crystal  space group  system  theory  remark  result  measured
ordered Sc0.625Al0.375N  R-3m, rhombohedral  -  PBE0  -  calculated E_g^dir 3.431 eV  -
SrH4O3  Pmc2_1, orthorhombic  +0.8% (100) biaxial strain  PET-OMat-S+D3(BJ) (machine-learned potential)  -  strain energy E_s 0.250 meV per atom; average in-plane normal stress (+ tensile, − compressive) 0.561 GPa  -
CuAu-I ordered In0.5Ga0.5As  P-4m2, tetragonal  under 1.5 GPa  DFT (PBEsol)  without LO-TO splitting  ω_max(Γ) 246 cm⁻¹  -
GeCO4  P2  -  WC  -  calculated E_g^dir 3.760 eV  -
Ga5AlP3As3  Pmm2, orthorhombic  ε_[001] = -1%, uniaxial  DFT (PBE)  -  orientationally averaged effective hole mass (harmonic average) 0.177 m_e  -
Na5CoSO2  P4/mmm  -  CHGNet 0.3.0 (machine-learned potential)  -  mean atomic volume 19.0 Å³ per atom  volume = 18.92 Å³/atom (diffraction)
Cr  Im-3m  -  DFT (PBEsol)  -  electronic DOS in a window of about ±0.2 eV centered on the Fermi energy 0.687 states/eV per atom; average band velocity magnitude at E_F 5.403 10⁵ m/s; Voigt–Reuss–Hill shear modulus 130.0 GPa; Young's modulus (Voigt–Reuss–Hill average) 338.4 GPa; second-order elastic constant C11 534.0 GPa; second-order elastic constant C12 159.1 GPa  shear modulus = 115.3 GPa (bcc), Young's modulus = 279.1 GPa (293 K), C11 = 339.8 GPa (bcc, 298 K), C12 = 67.8 GPa (bcc, single crystal, 298 K, adiabatic)
iridium  Im-3m, cubic  -  WC  -  net magnetic moment μ 0.49 μB/atom  -
Mg2CdZnO4  Pm  +1% biaxial strain in the (001) plane  PBEsol+D3  -  calculated band-gap energy 1.15 eV  -
anatase titania  -  -  GFN1-xTB (tight binding)  doubtful  orientationally averaged effective hole mass (harmonic average) 1.195 m_e  hole mass = 0.8 m_e (anatase)
Ag2GaVTe4  I-4  +3% uniaxial strain along [001]  BLYP  -  largest atomic spin magnetic moment 2.082 μ_B; strain energy E_s 1.684 meV per atom; longitudinal stress in uniaxial tension (+) or compression (−) 0.653 GPa  -
BiSbSeTe2  -  2D sheet, uniaxial strain ε_yy = +1.6%, y in-plane and ⊥ shortest lattice vector  RPBE+D3  -  strain energy E_s 1.436 meV per atom; uniaxial membrane stress (negative in compression) 0.986 N/m  -